ErGa3 (Pm-3m): calculated and measured properties

### Lattice constant a
| source | value | notes |
|---|---|---|
| DFT-PBEsol | 4.164 Å | calculated |
| lab | 4.211 Å | diffraction |

### Volume
| source | value | notes |
|---|---|---|
| DFT-PBE | 19.2 Å³/atom | calculated |
| DFT-PBEsol | 18.05 Å³/atom | calculated |
| MACE-MPA-0 (machine-learned potential) | 19.21 Å³/atom | calculated |
| DFT-r2SCAN | 18.57 Å³/atom | calculated |
| AM05+U | 18.1 Å³/atom | calculated |
| lab | 18.67 Å³/atom | diffraction |

### Formation energy
| source | value | notes |
|---|---|---|
| DFT-r2SCAN | -0.545 eV/atom | calculated |
| DFT-PBE | -0.509 eV/atom | calculated |
| lab | -206.4 kJ/mol, or -0.5348 eV/atom | formation enthalpy, high-temperature direct synthesis calorimetry |